[r2SCAN] Hf2SiB6 in P6/mmm: atomic volume = 9.7 Å³ per atom
[PET-MAD-S 1.6 (machine-learned potential)] HgCdRb₂Sb₂ in P6̄m2, No. 187: atomic volume = 36.9 Å³ per atom
[DD-r2SCANH] H₅NCl₂ in Imm2, No. 44, at 4 GPa: theoretical direct band gap = 9.409 eV
[G0W0+BSE] Ca₂OTe in P4/nmm, No. 129: BSE refractive index at 589 nm = 2.401
[r2SCAN] AgPt₈ in I4/mmm, No. 139, in the unit cell of Pt₈Cu: mean NN distance = 2.760 Å, ⟨d⟩ from the Ag site to its 12 NNs = 2.761 Å
[PET-OMat-S (machine-learned potential)] Ti₄Bi₂O₁₁ in C2/m, No. 12, (001) plane strained biaxially by -2%: atomic volume = 12.3 Å³ per atom; vs experiment: unstrained Ti4Bi2O11 (C2/m): volume 12.24 Å³/atom (diffraction)
[SevenNet-0 (machine-learned potential)] NbTiSi₂As₂ in P4mm, No. 99 (remark: without LO-TO splitting): top zone-centre optical mode = 338 cm-1
[r2SCAN] Ca₂SeS₂ in C2/m, No. 12: frequency of the lowest Γ-point optical mode (negative values denote imaginary frequencies) = 46.61 cm-1
[PBEsol] Mo6RhAl in Pm-3 (remark: doubtful: the average over energy may be far from the value at the Fermi level itself, and can even change the other way): electronic DOS in a window of about ±0.2 eV centered on the Fermi energy = 0.979 states/eV per atom
[HSE06] WRuCo₄Si₄ in Cmmm, No. 65: theoretical bandgap energy = 0.00 eV
[r2SCAN] HgCu₂SiSe₄ in I4̄2m, No. 121, biaxially strained by -4.5% in the (001) plane, cell otherwise fixed: frequency of the lowest Γ-point optical mode (negative values denote imaginary frequencies) = 20.24 cm-1
[rigid-ion Morse (force field)] Sn₂AlLiO₆ in R3, No. 146: C44 = 96.38 GPa, ν (Hill average) = 0.246, polycrystalline P-wave velocity = 7.199 km s⁻¹, polycrystalline transverse sound velocity = 4.179 km s⁻¹, Debye temperature Θ_D from the average sound velocity = 628.7 K